[SevenNet-0 (machine-learned potential)] trigonal lithium niobate, uniaxial [11-20] strain of +1.6%: E_strain = 1.047 meV per atom, applied uniaxial stress (σ > 0 for tension) = 1.867 GPa
[GGA-PBEsol] As1 Ga3 P2 (space group P3m1), same cell size and shape as In3P2As (remark: doubtful): G_H = 31.97 GPa, Young's modulus (Voigt–Reuss–Hill average) = 63.83 GPa, elastic stiffness c11 = 64.41 GPa, elastic stiffness c12 = 2.09 GPa, elastic stiffness c13 = -3.15 GPa, elastic stiffness c33 = 70.38 GPa
[HSE] ordered GeS0.5Se0.5, two-dimensional crystal: ionization potential = 4.45 eV
[GGA-PBEsol] ordered Zr0.25Hf0.75O2 (space group Cmmm): bulk modulus K = 219 GPa
[PBE+D3(BJ)] Mo3WS5Se3 (space group P3m1), -1.6% biaxial strain in the (0001) plane: E_strain = 8.203 meV per atom, direction-averaged in-plane stress σ_ip (positive for tension) = -4.465 GPa
[GGA-PBEsol] ordered Sc0.5Al0.5N (space group P4/mmm), under biaxial strain of -0.8% in the (110) plane: electron effective mass m* = 0.20 m_0
[vdW-DF-cx] ordered TiS1.5Se0.5 (space group P3m1) (remark: doubtful: it includes the strain energy of another functional's geometry): formation energy from the elements = -1.56 eV per atom
[TPSS] tantalum pentoxide (Ta2O5) (space group Pbam) (remark: doubtful: it includes the strain energy of another functional's geometry): energy per atom referenced to the Pmmn structure = 78.81 meV per atom
[GGA-PBE] Hf1 S1 Se1, two-dimensional crystal: ionization potential = 5.62 eV
[HSE06+D3(BJ)] ordered Sn0.25Ge0.5Si0.25O2 (space group Imm2), under biaxial strain of +3% in the (100) plane: theoretical band-gap energy = 3.01 eV
[GGA-PBE] GeZr2O6 (space group C222): electron effective mass m* = 0.72 m_0
[MACE-MPA-0 (machine-learned potential)] strontium titanate (SrTiO3) (space group Amm2): atomic volume = 12.4 A^3/atom; vs observed: SrTiO3 (Pm-3m): volume 11.85 Å³/atom (diffraction)
[rev-vdW-DF2] Nb1 O6 Sr2 Ti1 (space group P4/mmm), under biaxial strain of +3% in the (100) plane: atomic volume = 13.4 A^3/atom
[WC] O4 V1 W1 (space group Pc), same cell size and shape as TiVO4 (remark: doubtful: the average over energy may be far from the value at the Fermi level itself, and can even change the other way): near-Fermi-level density of states (DOS, window half-width ≈ 0.4 eV) = 0.422 states/eV per atom
[WC] FeSi-type RuSi (space group P213): theoretical band-gap energy = 0.23 eV; vs observed: band gap 0.26 eV (electrical transport)
[DFT-LDA] Al2AsSb (space group P-4m2): atomic volume = 25.3 A^3/atom
[vdW-DF-C09] MnNiP2S6 (space group C2), +1.2% biaxial strain in the (001) plane: magnetization M = 0.30 μB/atom
[HSE06@PBE] La1 Na1 O6 Zr2 (space group I-42m): theoretical band-gap energy = 5.71 eV
[PET-OMat-S (machine-learned potential)] chromium oxybromide (CrOBr), two-dimensional crystal, biaxial strain ε_∥ = +3%: E_strain = 18.74 meV per atom, average in-plane stress (tensile positive) = 4.282 N/m
[GGA-PBEsol] tetrairon nitride (Fe4N) (space group Pm-3m), same cell size and shape as V4N: near-Fermi-level density of states (DOS, window half-width ≈ 0.2 eV) = 0.949 states/eV per atom, degree of spin polarisation around E_F = -68.53 %, maximum local spin moment = 2.964 μB; vs observed: unstrained Fe4N (Pm-3m): ordered moment 3 μB (for Fe, corner site, approximate)
[GGA-PBEsol] Pd1 Si2 Ti1 (space group P2_1/m): a-axis lattice constant = 4.869 Å, lattice constant b = 3.522 Å, lattice constant c = 6.860 Å, mass density = 5.952 g/cm^3, average distance from each atom to its closest neighbor = 2.420 Å, β angle of the conventional unit cell = 93.32 deg
[LAK] ordered Hf0.5Zr0.5WMo (space group Imm2): near-Fermi-level density of states (DOS, window half-width ≈ 0.2 eV) = 0.417 states/eV per atom
[r2SCAN+rVV10] ordered Hf0.5Zr0.5Se2 (space group R-3m): near-Fermi-level density of states (DOS, window half-width ≈ 0.2 eV) = 0.232 states/eV per atom
[PBE+D3(BJ)] In2 S1 Te2 (space group R-3m): softest optical mode frequency at q = 0 (negative if unstable) = -92.36 cm^-1
[PET-MAD-S 1.6 (machine-learned potential)] Mg1 Pb1 Se2 (space group R-3m), pressurized to 1 GPa: atomic volume = 24.5 A^3/atom
[GGA-PBEsol] B1 Ba3 O3 P1 (space group P6_3/mmc), under biaxial strain of +1% in the (0001) plane: atomic volume = 21.9 A^3/atom; vs observed: unstrained B1 Ba3 O3 P1 (P63/mmc): volume 22.13 Å³/atom (diffraction)
[PET-OMAD-S (machine-learned potential)] cesium aluminate (CsAlO2) (space group Fd-3m): atomic volume = 16.7 A^3/atom; vs observed: volume 16.60 Å³/atom (diffraction)
[GGA-PBEsol] Hf2Zr4CB5 (space group P3m1), -3% uniaxial strain along [0001], other dimensions held: average distance from each atom to its closest neighbor = 2.361 Å, minimum distance from Hf to its nearest neighbors = 2.314 Å, first-shell Hf bond distance (max.) = 2.416 Å
[PBE+U] NaCdVF6 (space group P-31c): maximum local spin moment = 1.890 μB
[GGA-PBEsol] zirconia (ZrO2) (space group P4_2/nmc): bulk modulus K = 191 GPa; vs observed: ZrO2 (ZrO2 type, 7-coordinated, P21/c): bulk modulus 210 GPa
[GGA-PBEsol] ordered Cd0.5Zn0.5Se (space group R-3m): formation energy from the elements = -0.43 eV per atom
[GGA-PBE] Ag1 Al7 (space group R-3m): mass density = 3.703 g/cm^3, average distance from each atom to its closest neighbor = 2.832 Å, a-axis lattice constant = 2.897 Å, lattice constant c = 54.94 Å, mean distance between the silver site and the 12 closest atoms = 2.865 Å